Simulation summary

Task: estimate the DFT-PBEsol result for AgAuSc in P4/nmm, no. 129.
Answer: volume per atom 18.0 Å³ per atom

In experiments on SnPd2Sc (Fm-3m), the volume is 17.19 Å³/atom (diffraction).
Task: estimate the DFT-PBEsol result for Heusler SnPd₂Sc in Fm3̄m, no. 225.
Answer: volume per atom 17.1 Å³ per atom

Q: What does MACE-MPA-0 (machine-learned potential) give for ZnMg₂K₃As₃O₁₂ in C2, no. 5?
A: The volume per atom is 18.2 Å³ per atom.

Task: estimate the rVV10 result for Zr4S7Se in Cm.
Answer: volume per atom 23.5 Å³ per atom

Task: estimate the DFT-HSE06 result for InCu₂LaO₄ in P3̄m1, no. 164.
Answer: volume per atom 16.0 Å³ per atom

Task: estimate the r2SCAN+rVV10 result for SnMoS₄ in Pmmn, no. 59.
Answer: volume per atom 20.7 Å³ per atom

Task: estimate the DFT-PBEsol result for NiRhP in P4/nmm, no. 129.
Answer: volume per atom 11.7 Å³ per atom

Task: estimate the DFT-PBEsol result for Cu₈AuNi₂ in C2/m, no. 12.
Answer: volume per atom 11.7 Å³ per atom